First-principles data

HfPt4S2Se8, Br dopant on a Se site (BrSe) (site 6 of 8) in a sheet, on 1 of 16 sublattice sites; r²SCAN (remark: doubtful: the cells may differ in a second way, such as a distortion that only some of them made, so their differences needn't come from the stated change); computed widest gap near the Fermi level 0.475 eV
orthorhombic ZnGeN2, Si dopant on a N site (SiN) (site 1 of 2), on 1 of 16 sublattice sites; mBEEF; computed widest gap near the Fermi level 0.726 eV; computed gap between filled and empty levels 0.726 eV [measured: undoped ZnGeN2 (beta-NaFeO2-type orthorhombic, Pna21): band gap = 3.4 eV (powder, UV-vis diffuse reflectance)]
AlB3P4 in R3m, #160, S dopant on a P site (SP) (site 3 of 4), on 1 of 16 sublattice sites; mBEEF; computed widest gap near the Fermi level 0.287 eV; computed gap between filled and empty levels 0.000 eV
ordered In0.8Al0.2P0.2Sb0.8 in Cm, #8, neutral In vacancy (VIn) (site 3 of 4), 30-atom host supercell; r²SCAN; computed widest gap near the Fermi level 0.370 eV; computed gap between filled and empty levels 0.000 eV
BaSr2GaO4F in I4/mcm, #140; LAK; computed widest gap near the Fermi level 5.034 eV; computed gap between filled and empty levels 5.034 eV
Ca3Mn2O7 in Cmc21, #36, Cr dopant on a Mn site (CrMn), on 1 of 8 sublattice sites; r²SCAN (remark: not the ground state); computed widest gap near the Fermi level 0.428 eV; computed gap between filled and empty levels 0.363 eV [measured: undoped Ca3Mn2O7 (Cmc21): band gap = 1.29 eV (polycrystal, 295 K, diffuse reflectance)]
ZrSn2O6 in P-31m, #162; DD-PBE0; computed widest gap near the Fermi level 5.566 eV; computed gap between filled and empty levels 5.566 eV
LiSbS2 in R-3, neutral S vacancy (6-fold site), 48-atom cell; r²SCAN; computed widest gap near the Fermi level 1.147 eV; computed gap between filled and empty levels 1.147 eV
Sc3InN4 in Cmmm, C substituting for N (site 3 of 4), 1 in 16; DD-PBE0 (remark: doubtful: the run may have ended in a false, metastable or unconverged electronic or spin state); computed widest gap near the Fermi level 0.766 eV; net spin moment of the cell 0.250 μB; largest spin moment on one atom 0.065 μB
ordered Mg0.5Cd0.5S0.25Te0.75 in P1, #1, Bi dopant on a Te site (BiTe) (next to 3 Cd and 1 Mg), on 1 of 12 sublattice sites; LC-ωPBE (remark: doubtful); computed widest gap near the Fermi level 5.124 eV
AlICl6 in P21, #4, Br dopant on an I site (BrI), on 1 of 6 sublattice sites; HSE06+D3(BJ); computed widest gap near the Fermi level 2.770 eV; computed gap between filled and empty levels 2.770 eV
alpha-GeSe in Pnma, #62; CAM-B3LYP; computed widest gap near the Fermi level 4.287 eV; computed gap between filled and empty levels 4.287 eV [measured: band gap = 1.0 eV (single crystal, optical absorption)]
ordered Mg0.75Cd0.25F2 in Cmmm, #65, neutral Mg vacancy (VMg) (site 2 of 2), 24-atom host supercell; r²SCAN; computed widest gap near the Fermi level 5.935 eV; computed gap between filled and empty levels 0.000 eV
ordered Ga0.75Al0.25N in R3m, #160, As dopant on a N site (AsN) (site 4 of 4), on 1 of 16 sublattice sites; HSE06; computed widest gap near the Fermi level 1.857 eV; computed gap between filled and empty levels 1.857 eV [measured: Ga0.75Al0.25N (alloy, amorphous): optical gap = 4.1 eV (film, from transmission cutoff near 300 nm, UV-visible transmission)]
Ag2CdSiS3Se in Cm, #8, Sb dopant on a Se site (SbSe), on 1 of 4 sublattice sites; HSE06; computed widest gap near the Fermi level 0.807 eV; computed gap between filled and empty levels 0.807 eV; net spin moment of the cell 1 μB; largest spin moment on one atom 0.266 μB
Ge3P4 in P-43m, #215, Si dopant on a Ge site (SiGe), on 1 of 24 sublattice sites; DD-RSH-CAM; computed widest gap near the Fermi level 0.738 eV; computed gap between filled and empty levels 0.738 eV